First-principles data

Compound	Symmetry	Case	experiment	Theory	Remark	Volume [A^3/atom]
Hg2Mg5S4Se3	R3m, No. 160	-	-	PET-OMAD-S (machine-learned potential)	-	24.8
Mg2V2O7	P-1, No. 2	uniaxial strain ε = +0.5% along [010]	unstrained Mg2V2O7 (P-1): volume = 12.13 Å³/atom (diffraction)	r2SCAN+rVV10	-	11.9
Au2InSn2	P6_3/mmc, No. 194	-	-	PET-OMAD-S (machine-learned potential)	-	23.3
HfTa3Cr4	P4/mmm, No. 123	-	-	PBEsol	-	14.7
Co5Pd2Ni5	C2/m	-2% biaxial strain in the (010) plane	-	EAM (force field)	-	11.6
BaLiBi	P6_3/mmc, No. 194	-	-	WC	-	32.3
Pd6Si	P4/mmm, No. 123	at a pressure of 2 GPa	-	HSE06	-	14.9
KTiCl3	P6_3/mmc, No. 194	-	-	PET-OMat-S (machine-learned potential)	-	25.5
BaHSeBr	P6_3mc, No. 186	-	-	N12	-	30.8
In2Al4P3Bi3	P3m1, No. 156	-	-	PBEsol	-	27.4
Mn5Pt3	P4/mmm, No. 123	-	-	PBEsol	doubtful	13.5
Heusler MnCo2Si	-	-	volume = 11.09 Å³/atom (diffraction)	r2SCAN	-	10.9
VMoCu14	Imm2, No. 44	-	-	PBEsol	-	11.8
Mg2ZnO3	I4/mmm, No. 139	(100) biaxial strain, ε = +0.5%	-	MACE-MPA-0 (machine-learned potential)	-	9.9
Hf6ZrTiAs2	P4/mmm, No. 123	-	-	r2SCAN	-	24.0
Cs2LiYI6	Fm-3m, No. 225	-	-	r2SCAN	-	43.2
TaNbC2	P-6m2, No. 187	at a pressure of 20 GPa	-	optB88-vdW	-	10.6
AlZn2SbO6	R3, No. 146	-	-	r2SCAN	-	10.1
SrCu4Sn2	I4/mcm, No. 140	-	-	PET-OMat-S (machine-learned potential)	-	18.9
C10H16N2O2	P-1, No. 2	at a pressure of 1 GPa	C10H16N2O2 (P-1) at ambient pressure: volume = 8.25 Å³/atom (150 K, diffraction)	SevenNet-0+D3(BJ) (machine-learned potential)	doubtful: it relaxed to a cell whose proportions differ from the given one's by over 8%	7.4
C4H12I2CuN20	P4nc, No. 104	-	-	SevenNet-l3i5+D3(BJ) (machine-learned potential)	doubtful: it relaxed to a cell whose proportions differ from the given one's by over 8%	11.7
Ti5Al	Cmmm, No. 65	(001) biaxial strain, ε = -1.6%	-	PET-MAD-S 1.6 (machine-learned potential)	-	16.7
Ta11Cr	Cmmm, No. 65	(100) biaxial strain, ε = +0.8%	-	r2SCAN	-	17.7
SeO2	P2_12_12_1, No. 19	at a pressure of 2 GPa	SeO2 (P42/mbc) at ambient pressure: volume = 14.65 Å³/atom (173 K, diffraction)	PET-OMAD-S+D3(BJ) (machine-learned potential)	-	12.9
AgCuCdSiS4	I-4, No. 82	-	-	BLYP	-	22.8
Ti4Pt7Ge6	Im-3m, No. 229	at a pressure of 2.5 GPa	-	r2SCAN	-	15.8
Lu2ScCuO6	P-1, No. 2	-	-	r2SCAN	-	11.8
Mn6BGe2	P-62m, No. 189	uniaxial strain ε = +1% along [11-20]	-	PBEsol	-	11.1
Sr2TiOsO6	Fm-3m, No. 225	-	-	optB86b-vdW	-	12.2
CrPt	P4/mmm, No. 123	uniaxial strain ε = -1% along [001]	-	PET-OMat-S (machine-learned potential)	-	13.4
SrYMg4Co2	Amm2, No. 38	-	-	HSE06	doubtful: a missing or small moment may come from starting with too little spin, or none	21.9
WCuAl	Imma, No. 74	-	-	MACE-MPA-0 (machine-learned potential)	-	13.6